Simulation summary

Na2YInO4 [P2/m], fixed Na2YBiO4 cell
functional: r2SCAN
static dielectric constant: 17.3

MgCd3S3Se [P3m1], under an applied pressure of 1 GPa
functional: PBEsol
remark: doubtful
static dielectric constant: 8.9

InGa5B2N8 [R3m]
functional: PBEsol
remark: doubtful
static dielectric constant: 16.7

strontium hexafluoroplumbate(IV) (SrPbF6) [R-3], +6.75% shear deformation between [1-100] and [11-20]
functional: r2SCAN
remark: doubtful: the cells may differ in a second way, such as a distortion that only some of them made, so their differences needn't come from the stated change
static dielectric constant: 5.0

4H-zinc(II) sulfide, +1% uniaxial deformation along [11-20]
functional: PBEsol
static dielectric constant: 9.0
measured: unstrained ZnS (F-43m): static permittivity 8.9 (300 K, oscillator fit to infrared reflectivity)

BaLa2SnO6 [R3]
functional: PBEsol
static dielectric constant: 18.9

zinc hexafluorostannate (ZnSnF6) [R-3]
functional: r2SCAN
static dielectric constant: 5.9

FrScTe2 [P6_3/mmc]
functional: PBEsol
remark: doubtful
static dielectric constant: 16.7

copper(I) tetracyanoborate (CuBC4N4) [P-43m], (111)-plane biaxial strain: +2.4%
functional: r2SCAN
static dielectric constant: 3.3

distrontium stannate (Sr2SnO4) [Pbam]
functional: PBEsol
static dielectric constant: 12.6

HgWO4 [I41/a]
functional: PBEsol
static dielectric constant: 18.9

In2TaNbO8 [P2], (010) biaxial strain, ε∥ = +1.5%, ε⊥ = 0
functional: PBEsol
static dielectric constant: 21.2